Simulation summary

CsCl-type SrTe in Pm-3m (at 3 GPa) was studied in M06-SX, where its calculated band gap equals 0.95 eV. As measured, SrTe (Fm-3m) at ambient pressure has a smallest direct gap of 3.6 eV (optical spectroscopy).
Within DFT-PBEsol, FeCo2Ga in Fm-3m (at 3 GPa) is found to have a calculated band gap of 0.00 eV. As measured, FeCo2Ga (Fm-3m) at ambient pressure has a band gap of 0 eV (metallic, no gap).
TeO2 (tellurium(IV) oxide) in Ima2 was studied in DFT-r2SCAN, where its calculated band gap equals 3.16 eV. Experiment gives TeO2 (amorphous) an optical gap of 3.44 eV.
Within HSE06+D3(BJ), Bi2Te3-type diindium tritelluride (+1.5% uniaxial strain along [11-20]) is found to have a calculated band gap of 0.00 eV. In the lab, unstrained In2Te3 (F-43m) shows a band gap of 1.2 eV.